C32H36FeN4 (P-1); r²SCAN+rVV10; G 4.9 GPa; Young's modulus 13.2 GPa; Poisson ratio 0.34; theoretical density 1.46 g/cm^3; incompressibility K 12.7 GPa; universal elastic anisotropy index 3.5
Cs2AuHI6 (I4/mmm); r²SCAN; band gap Eg neglecting spin-orbit coupling (r2SCAN) 0.99 eV
CaLaC4 (C2/m); r²SCAN; bare intraband plasma frequency ħω_p 3.93 eV; minimum unscreened plasma energy over polarizations 3.06 eV; lowest plasmon frequency 2.19 eV; width of the transparent window on the high-energy side of the plasmon 0.46 eV; localised surface plasmon Q factor (−ε1/ε2) for 633 nm light 1.4; absorptance averaged over the solar spectrum in the opaque limit 47 %
SmMn7O12 (Im-3); r²SCAN+U; E_form -2.3 eV/atom
C4H8Br2CuN2O4 (C2/c); r²SCAN+rVV10; E_form -0.4 eV/atom
Mg4Rh3Pt (I4/mmm); r²SCAN; bulk modulus K 131 GPa
BaScCr2O8 (P-3m1); r²SCAN+U; real permittivity ε′ at 633 nm 4.6; ε″(633 nm) 0.10
KAg3Mn(CN)6 (P312); r²SCAN; mean net atomic charge of K from Bader analysis 0.88 e; mean net atomic charge of Ag from Bader analysis 0.47 e; mean net atomic charge of Mn from Bader analysis 1.62 e; mean net atomic charge of C from Bader analysis 0.84 e; mean net atomic charge of N from Bader analysis -1.49 e
Th3Ni2B2C3 (I4/mmm); r²SCAN; thorium 6d density of states at the Fermi energy per eV per thorium atom 0.34; thorium 5f density of states at the Fermi energy per eV per thorium atom 0.22; nickel 3d density of states at the Fermi energy per eV per nickel atom 0.60; boron 2p density of states at the Fermi energy per eV per boron atom 0.23; carbon 2p density of states at the Fermi energy per eV per carbon atom 0.26
Mg5Ag4In (P4/mmm); r²SCAN; volume-normalized absorption cross section of a small nanosphere in water (400–700 nm) 9.6 μm²/μm³; volume-normalized absorption cross section of a small nanosphere in water (700–1350 nm) 1.9 μm²/μm³
CaTiO3 (calcium titanium trioxide) (P2_1/c); r²SCAN; main component Vzz of the EFG tensor at Ca -4.80 ×10²¹ V/m²; calcium electric field gradient (EFG) asymmetry parameter 0.28; magnitude of the Ca quadrupole coupling constant 4.73 MHz; highest NQR transition frequency for Ca 1.01 MHz; main component Vzz of the EFG tensor at Ti -6.80 ×10²¹ V/m²; titanium electric field gradient (EFG) asymmetry parameter 0.22 [observed: CaTiO3 (Pnma): field gradient asymmetry = 0.75 (for Ca, by solid-state nuclear magnetic resonance, on a powder), quadrupole coupling = 2.09 MHz (for Ca, for ⁴³Ca, by solid-state nuclear magnetic resonance, on a powder)]
RbSnBr2F (P21/m); r²SCAN+rVV10; number of electrons in occupied 4p states per Br atom 5.5; occupied Br 4p band center relative to the valence band maximum -1.98 eV; number of electrons in occupied 2p states per F atom 5.7; occupied F 2p band center relative to the valence band maximum -4.17 eV
Sc3Rh4In (R-3m); r²SCAN; mean net atomic charge of Sc from Bader analysis 1.59 e; mean net atomic charge of Rh from Bader analysis -1.28 e; mean net atomic charge of In from Bader analysis 0.38 e
LiCaPuF8 (C2); r²SCAN; modulus of the Pu atomic spin moment with SO coupling 2.53 μB; total spin mag. moment incl. SO coupling 2.85 μB per formula unit
Ta3SI7 (P3m1); r²SCAN+rVV10; calculated VBM–CBM gap 0.7 eV
Sr2RhIr3Ge4 (P-4m2); r²SCAN; volume 19 Å³/atom
PdCuAg4 (C2/m); r²SCAN; bulk modulus K 122 GPa
Ti4CN3 (Pm-3m); r²SCAN; interband ε2 at 3 eV 6.3; interband ε2 at 5 eV 10
weberite Na2CuInF7; r²SCAN+U; number of electrons in occupied 3d states per Cu atom 9.1; occupied Cu 3d band center relative to the valence band maximum -2.88 eV; number of electrons in occupied 5s states per In atom 0.4; occupied In 5s band center relative to the valence band maximum -5.37 eV; number of electrons in occupied 5p states per In atom 0.5; occupied In 5p band center relative to the valence band maximum -3.77 eV
La3N2Se (P-3m1); r²SCAN; G 54.3 GPa; Young's modulus 139 GPa; Poisson ratio 0.28; theoretical density 6.74 g/cm^3; incompressibility K 105 GPa; universal elastic anisotropy index 0.17
BaBiAuTe3 (P2_1/m); HSE06; calculated VBM–CBM gap 0.9 eV
HgCr2O7 (P3_2); r²SCAN+rVV10; G 15.0 GPa; Young's modulus 39.9 GPa; Poisson ratio 0.33; theoretical density 5.05 g/cm^3; incompressibility K 32.9 GPa; universal elastic anisotropy index 5.7
RbLiCaBr4 (P21/m); r²SCAN+rVV10; mean Rb Bader volume 29.5 Å³; mean Li Bader volume 3.5 Å³; mean Ca Bader volume 14.5 Å³; mean Br Bader volume 41.1 Å³
Fr2BaAm2O7 (I4/mmm); r²SCAN; highest spin moment in any atom-centred sphere 3.81 μB